InAl2NP2 (P3m1) by PET-MAD-S 1.6 (machine-learned potential) → elastic constant C44 40.16 GPa, largest normal-mode wavenumber at the simulation cell's Brillouin-zone center 693.0 cm^-1, Poisson's ratio (Hill) 0.279, Vickers hardness (empirical model) 7.358 GPa, polycrystalline longitudinal elastic wave velocity v_l 6.611 km/s, polycrystalline shear wave velocity 3.660 km/s
ordered Cs₀.₅Na₀.₅ZnAs₀.₅P₀.₅ (P4mm, #99), superlattice period 1 + 1 by r2SCAN → effective mass of electrons 0.25 m0
In1 Nb1 (R3̄m, #166) by r2SCAN+SOC → DOS near E_F (about ±0.4 eV) 0.669 states/eV per atom
Al1 As1 Cs1 H1 (P3m1, #156) by TPSS (remark: doubtful) → directionally averaged hole effective mass (harmonic mean) 0.549 m0
MnCo2Ge (Fm-3m) by PBEsol → E_f -0.28 eV per atom [expt.: formation enthalpy = -126.4 kJ/mol, or -0.3275 eV/atom (powder, 298 K, high-temperature direct synthesis calorimetry)]
CuHg2GaS4 (I-42m) by GAM (remark: doubtful: the gap is so narrow that the bands may be crossed or inverted) → calculated energy band gap 0.14 eV
TiBrClI2 (Cmmm), 2 + 2 superlattice by HSE06+D3 → V/N 33.0 A^3/atom
Al1 Hf1 Ni1 Pd1 (F4̄3m, #216) by LDA → DOS near E_F (about ±0.4 eV) 0.602 states/eV per atom
ordered Y₃Hf₀.₅Ti₀.₅O (Pmma, #51), superlattice period 2 + 2 by PBEsol → crystal density 6.193 g/cm^3, mean nearest-neighbour distance 2.557 angstrom, a 6.696 angstrom, cell length b 4.736 angstrom, c lattice constant 13.39 angstrom, average distance from Hf to its 12 nearest neighbors 3.354 angstrom
A15 Nb₃In by r2SCAN → E_f -0.05 eV per atom
Co2 Fe1 Ru1 Sc8 (P422, #89), superlattice period 1 + 1 by rVV10 → DOS near E_F (about ±0.4 eV) 1.095 states/eV per atom
B1 Hf2 (R3̄m, #166) by TM (remark: doubtful: it includes the strain energy of another functional's geometry) → E_f -0.54 eV per atom